Simulation summary

At the revTPSS level, Na5CoSO2 (P4/mmm) (-1.5% biaxial strain in the (001) plane) shows a total magnetic moment per atom of 0.2 μB per atom. At the DFT-LDA level, CaCo2O4 (Cmcm) (-1.5% biaxial strain in the (001) plane) shows a unit cell dimension a of 2.853 Å, a b of 9.189 Å, a lattice parameter c of 9.479 Å, a crystal density of 5.933 g/cm³, an average nearest-neighbor distance ⟨d_NN⟩ of 1.919 Å and a shortest center-to-vertex distance in the Co coordination polyhedron of 1.846 Å. According to MACE-MPA-0 (machine-learned potential), Al₄Sn (No. 139) has a second-order elastic constant C44 of 7.07 GPa. According to GFN1-xTB (tight binding), ZrSi₅N₈ (No. 82) ((001) in-plane biaxial strain of -0.75%) has an electron effective mass of 3.99 m_e. At the PET-OMat-S (machine-learned potential) level, ordered Zr₀.₅Hf₀.₅N (No. 123) shows a second-order elastic constant C44 of 101.7 GPa, a VRH Poisson's ratio of 0.274, a longitudinal acoustic velocity (polycrystalline average) of 6.376 km/s, a transverse sound velocity v_t of the polycrystalline aggregate of 3.560 km/s and a Debye temperature (elastic) of 517.0 K. According to TPSS, hafnium diboride (No. 191) (at the lattice parameters of NbB₂) has a calculated bandgap of 0.0 eV. Measurements on unstrained HfB2 (P6/mmm) find a band gap of 0 eV (a metal, no gap). According to PW91, Cu3TeS3Cl (R3m) (-2.4% biaxial strain in the (10-10) plane, other dimensions held) has an electron effective mass of 0.60 m_e. At the PET-OMat-S (machine-learned potential) level, VTi₆C₂N₅ (No. 160) ((0001) in-plane biaxial strain of +0.5%) shows a strain energy E_s of 0.760 meV/atom and a half-trace of the in-plane stress tensor (compression negative) of 2.515 GPa. At the HSE06+D3(BJ) level, MoLa₂N₂O₂ (No. 187) (P = 10 GPa) shows a largest on-site spin moment of 0.856 μ_B. According to SevenNet-0 (machine-learned potential), willemite-II Si3N4 (I-43d) (at 16 GPa) (remark: without LO-TO splitting) has an ω_max(Γ) of 988 cm^-1. As measured, Si3N4 (P63/m) at ambient pressure has a highest zone-centre phonon of 1047 cm⁻¹ (Raman). At the GGA-PBE level, a sheet of WVS2Te2 (+3% biaxial strain in its plane) (remark: doubtful) shows an electron work function of 4.8 eV. According to PBE0@PBE, orthorhombic cesium lead chloride (No. 62) (at the lattice parameters of CsPbBr₃) has a calculated lowest direct band-gap energy E_dir of 5.236 eV. At the PET-OMat-S (machine-learned potential) level, ZrO2 (Pca21) shows an incompressibility of 191 GPa. Experiment gives ZrO2 (ZrO2 type, 7-coordinated, P21/c) a bulk modulus of 210 GPa. At the LDA (VWN) level, Nb₂Hf₃N₅ (No. 166) (P = 12 GPa) shows a near-Fermi-level density of states (DOS, window half-width ≈ 0.2 eV) of 0.332 states/eV per atom. At the HSEsol level, SiGe (Pm) (-3% uniaxial strain along [001], other dimensions held) shows a calculated bandgap of 0.6 eV. Measurements on Si0.5Ge0.5 (alloy, amorphous) find an optical gap of 1.45 eV (film, hydrogenated a-Si,Ge:H, about 50 at.% Ge, glow discharge, Tauc plot). At the r2SCAN meta-GGA level, CoPt3Si4 (Pm) (+1% biaxial strain in the (001) plane) shows a unit cell dimension a of 5.457 Å, a b of 3.565 Å, a lattice parameter c of 5.875 Å, a crystal density of 10.99 g/cm³, an average nearest-neighbor distance ⟨d_NN⟩ of 2.357 Å and a shortest center-to-vertex distance in the Co coordination polyhedron of 2.315 Å. At the r2SCAN meta-GGA level, GePb₃C₃Sn (No. 25) (uniaxial strain ∥ [100]: -2.25%, transverse dimensions constant) (remark: doubtful) shows a strain energy E_s of 5.101 meV/atom. According to WC, beta-Sn3N4 (P63/m) has a heat of formation of 0.1 eV per atom. According to GGA-PBEsol, Ni₂OTe (No. 156) has a near-Fermi-level density of states (DOS, window half-width ≈ 0.2 eV) of 0.905 states/eV per atom and a mean Fermi speed of 3.167 10⁵ m/s. At the GGA-PBEsol level, Ru4Ge3Sn (R3) (+2.4% biaxial strain in the (0001) plane) shows a cell volume per atom of 15 Å3/atom. At the r2SCAN meta-GGA level, Ta₃W₂ (No. 69) (at the lattice parameters of W₂Mo₃) (remark: without LO-TO splitting) shows an ω_max(Γ) of 223 cm^-1. At the LDA+U level, zinc rhodium oxide (No. 227) (at the lattice parameters of MnRh₂O₄) shows a calculated bandgap of 0.7 eV. When ZnRh2O4 (Fd-3m) is measured, the optical gap is 2.1 eV (absorption onset, p-type). At the optB88-vdW level, a 2D sheet of WTaS₄ (biaxial in-plane strain ε = +3.6%) shows an electron work function of 6.1 eV. According to DFT-LDA, AlB₇As₈ (No. 44) (remark: doubtful: it includes the strain energy of another functional's geometry) has a heat of formation of 0.5 eV per atom. At the GGA-PBE level, a 2D sheet of CdSnSe₂ (uniaxial ε = +0.75% along the shortest lattice translation) (remark: doubtful) shows an IP of 5.5 eV. At the GGA-PBE level, ordered GaAs₀.₂₅P₀.₇₅ (No. 215) (uniaxial [110] strain of +1.2%) shows an electron effective mass of 0.08 m_e. According to PET-OMAD-S (machine-learned potential), CuSc₂GeN₄ (No. 187) has a second-order elastic constant C11 of 170.4 GPa, a second-order elastic constant C12 of 210.9 GPa, a second-order elastic constant C13 of 135.4 GPa, a second-order elastic constant C33 of 183.9 GPa and a second-order elastic constant C44 of 50.42 GPa. According to HSE06 hybrid DFT, Sn2HfRuO6 (P4/mmm) has a largest on-site spin moment of 1.400 μ_B. At the revPBE level, trigonal Te (P3221) (+1.6% uniaxial strain along [1-100]) (remark: doubtful: the differences between the cells may be largely numerical noise or rounding) shows a minimum optical phonon frequency ω_min at the Γ point (imaginary modes negative) of 83.90 cm^-1. At the r2SCAN meta-GGA level, Al₃NSb₂ (No. 156) shows a heat of formation of -0.1 eV per atom. At the r2SCAN meta-GGA level, magnesium sulfide (No. 225) (at the lattice parameters of MgSe) shows a calculated lowest direct band-gap energy E_dir of 3.486 eV. At the PET-OMat-S (machine-learned potential) level, In4PAs2Sb (R3m) shows a Hill-averaged shear modulus G_H of 22.36 GPa, an isotropic Young's modulus in the Voigt–Reuss–Hill (VRH) scheme of 57.60 GPa, a second-order elastic constant C11 of 78.02 GPa, a second-order elastic constant C12 of 29.34 GPa, a second-order elastic constant C13 of 26.73 GPa and a second-order elastic constant C33 of 86.39 GPa.